We ran HSE06 on trigonal In3AlGa2P3Sb3 (P31m) and found that its calculated smallest direct gap is 0.623 eV.
We ran HSE06 on trigonal Cs2YScS4 (P-3m1) and found that its volume is 27 Å³/atom.
When monoclinic Cs2TiF2I4 (C2/m) is calculated with HSEsol, the calculated band gap is 1.8 eV.
Experimentally, Be3N2 (Ia-3) has a volume of 6.75 Å³/atom (diffraction). When β-beryllium nitride is calculated with rSCAN, the volume is 7 Å³/atom.
When monoclinic CuHg2InS4 (Cm) (-2.4% biaxial strain parallel to (100)) is calculated with r2SCAN, the longest distance from S to its first shell of neighbours is 2.622 Å and the strain normal to the (100) plane is 1.906 %.
When Co2PdGeSi2 (P4/mmm) is calculated with r2SCAN, the magnetic moment is 0.3 μB/atom.
When tetragonal ordered AlP0.5Sb0.5 (I-42d) (uniaxial strain ∥ [100]: -1.6%) is calculated with r2SCAN, the electron effective mass is 0.35 m_e.
We ran PBEsol on rhombohedral barium orthovanadate (Ba3V2O8) (R-3m) (uniaxial strain ∥ [1-100]: -1%) and found that its onset of strong absorption (10 per μm) is 3.957 eV, its reflectance at 589 nm is 15.11 %, its refractive index at 589 nm is 2.272, its extinction coefficient at 589 nm is 0.000, its refractive index at 193 nm is 2.481 and its extinction coefficient at 193 nm is 1.103.
When monoclinic NaSr2Fe2N3 (C2/c) is calculated with HSE06, the calculated smallest direct gap is 1.763 eV and the largest spin moment on one atom is 3.075 μB.
We ran HSE06 on trigonal SnHf2S2Se4 (P3m1) and found that its calculated band gap is 1.1 eV.
We ran WC on trigonal Au3InBi (P3m1) (+2% biaxial strain parallel to (0001)) (remark: doubtful) and found that its energy relative to the unstrained cell is 7.311 meV/atom.
We ran r²SCAN+rVV10 on rhombohedral ZrSiC2 (R3m) and found that its formation energy is 0.3 eV/atom.
We ran HSE06 on monoclinic Na2Li2MgZnTe4 (Cm) (uniaxial strain ∥ [010]: +3.6%) and found that its lattice constant a is 17.06 Å, its lattice constant b is 4.697 Å, its lattice constant c is 7.775 Å, its density is 3.946 g/cm³, its mean distance to the nearest neighbour is 2.805 Å and its shortest distance from Na to its first shell of neighbours is 3.106 Å.
We ran PBEsol on Heusler FeCo2Ge (Fm-3m) and found that its volume is 11 Å³/atom.
We ran r2SCAN on trigonal IrNi4Ag (P3m1) and found that its formation energy is 0.2 eV/atom.
We ran optPBE-vdW on tetragonal TaTiNbMo5 (I4mm) and found that its volume is 16 Å³/atom.
As measured, unstrained Co2FeAl (L2_1, Fm-3m) has a saturation moment per atom of 1.32 μB (4 K). When cubic Co2FeAl (Fm-3m) (+2.4% biaxial strain parallel to (110)) is calculated with r2SCAN, the magnetic moment is 1.3 μB/atom.
When CS2 (Cmce) is calculated with HSE12s, the calculated smallest direct gap is 4.218 eV.
We ran HSE06 on orthorhombic KAgO2 (Pmmm) and found that its longest distance from O to its first shell of neighbours is 1.993 Å.
When monoclinic Zr2TiWSi4 (Pm) (+2.25% biaxial strain parallel to (001), zero out-of-plane strain) is calculated with rev-vdW-DF2, the density of states within about 0.2 eV of the Fermi level is 0.590 states/eV per atom.
We ran RPA@r²SCAN on hexagonal Ti4PbSb (P-6m2) and found that its formation energy is -0.3 eV/atom.
When tetragonal BaRhIrSn2 (I-4m2) (-1.2% biaxial strain parallel to (100)) is calculated with optB88-vdW, the density of states within about 0.2 eV of the Fermi level is 0.447 states/eV per atom.
Experiment gives unstrained SiO2 (quartz, P3121) a refractive index of 1.544 (optical frequencies). Experiment gives unstrained SiO2 (α-quartz, P3121) an exciton binding energy of 0.6 eV (single crystal, approximate, absorption edge minus first exciton peak). When α-quartz SiO2 (P3221) (+4.5% shear strain between [0001] and [11-20]) is calculated with HSE06+BSE, the binding energy of the lowest direct exciton is 1.223 eV and the refractive index at 589 nm with excitons is 1.595.
Measurements on unstrained CBr2Se4 (Pna21) find a volume of 26.82 Å³/atom (diffraction). We ran r²SCAN+D3(BJ) on orthorhombic CBr2Se4 (Pna21) (uniaxial strain ∥ [010]: -0.75%) (remark: doubtful: it relaxed to a cell whose proportions differ from the given one's by over 8%) and found that its volume is 27 Å³/atom.
When tetragonal Cs3O4F (I4/mmm) is calculated with r2SCAN, the formation energy is -1.3 eV/atom.
We ran r2SCAN on tetragonal Pt4NiCu5 (P4/mmm) (-1% biaxial strain parallel to (001)) and found that its strain normal to the (001) plane is 1.771 %.
We ran LDA on orthorhombic ordered Mo0.75W0.25Te2 (Imm2) (uniaxial strain ∥ [100]: -2.4%) and found that its calculated smallest direct gap is 0.875 eV.
We ran r2SCAN on cubic CmPd3 (Pm-3m) and found that its density of states within about 0.4 eV of the Fermi level is 0.420 states/eV per atom and its largest spin moment on one atom is 6.763 μB.
We ran PBEsol on trigonal NiTi (P31m) (under 8 GPa pressure) and found that its change in volume is -4.309 %.
When tetragonal ScPdSn2 (P4/nmm) is calculated with PET-OMat-S (machine-learned potential), the bulk modulus is 71 GPa.
When monoclinic Co5Cu (P2/m) (+3% biaxial strain parallel to (010)) is calculated with TPSS, the density of states within about 0.2 eV of the Fermi level is 0.986 states/eV per atom, the spin polarisation near the Fermi level is -69.44 % and the largest spin moment on one atom is 1.704 μB.
We ran PET-OMat-S+D3(BJ) (machine-learned potential) on Cd5Zn2S6Se (R3m) and found that its formation energy is -0.7 eV/atom.